r2SCAN meta-GGA run on Heusler LiNi₂Ge [Fm3̄m], ISPIN = 1 finished: shear elastic modulus = 44.5 GPa, Young's modulus = 121 GPa
r²SCAN+U run on Ba₅Ho₈Mn₄O₂₁ [I4/m] finished: atomic volume = 14.3 Å^3/atom [lab value: volume 14.50 Å³/atom (diffraction)]
DFT (PBEsol) run on PbCdAl₂Hf₉N₆ [P3m1] finished: total magnetic moment per atom = 0.00 Bohr magnetons per atom
r²SCAN+rVV10 run on Rb10K9In(N3)20 [P1] finished: enthalpy of formation = -0.21 eV atom⁻¹